DFT results

HSE06 gives As2In4PSb (P-4m2) (remark: without LO-TO splitting) a highest zone-center phonon frequency of 299 cm-1.

r2SCAN predicts that AgAuCa2 (P4/mmm) (remark: without LO-TO splitting) has a highest zone-center phonon frequency of 197 cm-1.

PET-OMat-S+D3(BJ) (machine-learned potential) predicts that VAsO5 (P4/nmm) (on the lattice of VPO5) (remark: without LO-TO splitting) has a highest zone-center phonon frequency of 990 cm-1.

In experiments on Ga2Se4Zn (I-4), the highest zone-centre phonon is 259 cm⁻¹ (room-temperature Raman). PBEsol gives defect chalcopyrite Ga2Se4Zn (I-4) (remark: without LO-TO splitting) a highest zone-center phonon frequency of 254 cm-1.

PBEsol gives CaF6InMn (P312) (remark: without LO-TO splitting) a highest zone-center phonon frequency of 424 cm-1.

LDA predicts that TaTe2 (R3m) (remark: without LO-TO splitting) has a highest zone-center phonon frequency of 201 cm-1.

r2SCAN predicts that AlGe2InLa (P3m1) (remark: without LO-TO splitting) has a highest zone-center phonon frequency of 231 cm-1.

r2SCAN gives Mg2S3SeZn2 (P3m1) (remark: without LO-TO splitting) a highest zone-center phonon frequency of 390 cm-1.

When unstrained BN (hexagonal, AA' stacking, P63/mmc) is measured, the highest zone-centre phonon is 1366 cm⁻¹ (Raman spectroscopy). rVV10 gives BN (P-6m2) (+1% uniaxial strain along [0001]) (remark: without LO-TO splitting) a highest zone-center phonon frequency of 1329 cm-1.

r2SCAN gives Ag5Cu3 (P4/mmm) (uniaxial [110] strain of +1.5%) (remark: without LO-TO splitting) a highest zone-center phonon frequency of 230 cm-1.

Experiment gives CO2 (alpha-CO2 (cubic), Pa-3) a highest zone-centre phonon of 2344 cm⁻¹ (film, 65 K, infrared transmission spectroscopy). PBEsol gives CO2 (C2) (remark: without LO-TO splitting) a highest zone-center phonon frequency of 1291 cm-1.

r2SCAN gives Zr2Si2TeSe (P4mm) (remark: without LO-TO splitting) a highest zone-center phonon frequency of 340 cm-1.

r2SCAN gives Ga5NP4 (Imm2) (remark: without LO-TO splitting) a highest zone-center phonon frequency of 583 cm-1.

rVV10 gives AlBiSe3 (R3m) (remark: without LO-TO splitting) a highest zone-center phonon frequency of 295 cm-1.

In the lab, Si0.5Ge0.5 (diamond-type random alloy, Fd-3m) shows a highest zone-centre phonon of 490 cm⁻¹ (film, 300 K, Raman scattering). PET-MAD-S 1.6 (machine-learned potential) gives wurtzite Si0.5Ge0.5 (P63mc) (pressurized to 2 GPa) (remark: without LO-TO splitting) a highest zone-center phonon frequency of 425 cm-1.

r²SCAN+D3(BJ)-ATM gives Cl2Cs2I2Mg (I4/mmm) (uniaxial [100] strain of -1.5%) (remark: without LO-TO splitting) a highest zone-center phonon frequency of 215 cm-1.